At the HSE06 level, HfTiMoSi6 (P2) shows a density of states N(E) averaged over approximately E_F ± 0.4 eV of 0.220 states/eV per atom.
According to GGA-PBEsol, tantalum on the tin site (TaSn) in Cd2SnSiAs4 (I-4, #82) (1-in-4 replacement) has a substitution energy E_sub of 1.3 eV.
At the GGA-PBEsol level, Rh3CoRu4 (P2/m, #10) shows a density of states N(E) averaged over approximately E_F ± 0.4 eV of 1.182 states/eV per atom, a spin polarisation of the electronic states near the Fermi level of -0.04 %, a max. atomic spin moment m_s of 0.614 μB and a Rh3Co5–Rh3Ru5 mixing energy (P2/m endmembers as reference) of 27.97 meV per atom.
According to GGA-PBEsol, Sc3FeC4 (Immm) has a density of states N(E) averaged over approximately E_F ± 0.2 eV of 0.372 states/eV per atom, a spin polarisation of the electronic states near the Fermi level of -7.76 % and a max. atomic spin moment m_s of 0.630 μB.
At the GGA-PBEsol level, gadolinium on the yttrium site (GdY) in YPt3Ga3 (R-3, #148) (1-in-4 replacement) shows an a-axis lattice constant of 6.791 Å, a c lattice constant of 18.12 Å, an average distance from the dopant site to its 12 nearest neighbors of 2.995 Å and a lattice volume change on a per-atom basis of 0.295 %.
According to HSE06, Ag4Al3(010) surface (Cm, #8) (7.4-Å-thick slab) has a density of states N(E) averaged over approximately E_F ± 0.2 eV of 0.255 states/eV per atom.
At the MACE-MPA-0 (machine-learned potential) level, Sc5As4Se (Immm, #71) shows a ΔH_f of -1.5 eV per atom.
At the HSE06 level, La2NiTiO6(11-20) surface (R-3, #148) (8.3-Å-thick slab) (remark: not the ground state) shows an EA of 2.5 eV.
According to HSE06, Li2TlMnBr6(100) surface (P-1, #2) (15.6-Å-thick slab) has a max. atomic spin moment m_s of 4.065 μB.
At the GGA-PBEsol level, tin on the copper site (SnCu) in infinite-layer CaCuO2 (dopant: Sn, 25%) shows a density of states N(E) averaged over approximately E_F ± 0.4 eV of 0.209 states/eV per atom.
At the optB88-vdW level, TiTaMoRh(110) surface (F-43m, #216) (4.4-Å-thick slab) (remark: doubtful: it includes the strain energy of another functional's geometry) shows a surface energy of 2.6 J/m^2.
At the N12 level, arsenic on the antimony site (As_Sb) (next to 2 Mo, 3 Sb and 1 V) in VMoSb4 (Cm, #8) (1-in-24 replacement) shows a substitution energy E_sub of -0.3 eV.
According to GGA-PBEsol, Eu2H3Br(11-20) surface (P-3m1, #164) (4.0-Å-thick slab) has a vertical distance between the film's topmost and bottommost nuclei of 2.421 Å and a shortest interatomic distance d_min of 2.308 Å.
According to r²SCAN, BaCa(100) surface (P4/nmm, #129) (9.3-Å-thick slab) has a workfunction of 2.5 eV.
At the PBEsol+SOC level, phosphorus on the sulfur site (PS) (next to 3 Sn) in HfSnS2Se2 (C2/m, #12) (1-in-8 replacement) (remark: doubtful: the moment doesn't fit the electron count, so bands are partly filled on this k-mesh) shows a total spin moment per cell of 0.785 μB, a max. atomic spin moment m_s of 0.136 μB and a maximum absolute local orbital moment of 0.007 μB.
At the LAK level, Nb5Pt3O (P63/mcm, #193) shows a density of states N(E) averaged over approximately E_F ± 0.4 eV of 0.675 states/eV per atom.
At the GGA-PBEsol level, a neutral yttrium-on-indium antisite defect (YIn) in SrY3In4 (P4/mmm, #123) (supercell size: 32 atoms) shows a density of states N(E) averaged over approximately E_F ± 0.4 eV of 0.775 states/eV per atom.
According to rMS-RPBEl, praseodymium tetraboride (P4/mbm, #127) has a net magnetization of 0.4 Bohr magnetons per atom. Measurements on PrB4 (P4/mbm) find a saturation moment per atom of 0.42 μB (magnetization).
According to r2SCAN+D3(BJ), a freestanding sheet of Nb3ReSe8 (Cm, #8) (2-layer slab) has an average distance from each atom to its closest neighbor of 2.559 Å, a thickness between the outermost atoms of 9.818 Å and an average spacing between neighboring layers of 6.446 Å.
At the HSE06 level, a neutral silicon vacancy (VSi) (next to 4 Ge) in Si6CGe5 (C222, #21) (supercell size: 24 atoms) shows a calculated gap between the highest occupied and lowest unoccupied levels of 0.000 eV.
At the GGA-PBEsol level, MgPb2Sn2S5 (R3m, #160) shows a density of states N(E) averaged over approximately E_F ± 0.4 eV of 0.050 states/eV per atom.
According to rVV10, a neutral sulfur-on-tin antisite defect (SSn) (next to 4 S and 2 Se) in Sn4S3Se4Te (Pm, #6) (relative to the pure elements, supercell of 24 atoms) has a formation energy of 2.4 eV.
According to r2SCAN+D3(BJ), a freestanding sheet of Sb4S2SeTe3 (Cm, #8) (number of layers: 1) has a cleavage energy of 0.3 J/m^2.
At the r2SCAN+SOC level, Mg2AlNb6C3 (Cm) shows a ΔH_f of -0.4 eV per atom.
According to r2SCAN+D3(BJ)-ATM, Sb substituting for Hf (4-fold site) in HfZrS3Te (P2/m) (1 in 4) (remark: doubtful) has a total spin moment per cell of 0.375 μB and a max. atomic spin moment m_s of 0.055 μB.
At the LDA level, PbGe2F6 (C2/m, #12) shows a CBM effective mass of 0.76 mₑ.
According to r²SCAN, bismuth on the selenium site (BiSe) in Cs2SeF2Cl4 (I4/mmm, #139) (1-in-4 replacement) has a calculated largest eigenvalue gap in the neighborhood of the Fermi level of 2.139 eV and a calculated gap between the highest occupied and lowest unoccupied levels of 0.324 eV.
According to HSE06, a neutral sulfur vacancy (VS) (site 4 of 4) in MgCd2S2Se (Cm, #8) (relative to the pure elements, supercell of 36 atoms) has a formation energy of 3.5 eV.
At the LDA level, the (100) surface of BeCd3S4 (I-42m) (11.2 Å film) shows a calculated smallest direct gap of 0.711 eV.
According to MACE-MPA-0 (machine-learned potential), Sc2VC2 (C2/c, #15) (remark: without LO-TO splitting) has a highest Γ-point phonon frequency of 652 1/cm.
According to r2SCAN+D3(BJ)-ATM+SOC, the (110) surface of Mg2Y3Au2AgIn (Amm2) (5.8 Å film) has a workfunction of 3.3 eV.
At the EAM (force field) level, the (010) surface of Ta4Pd (Fmmm) (9.0 Å film) shows a surface energy of 1.8 J/m^2.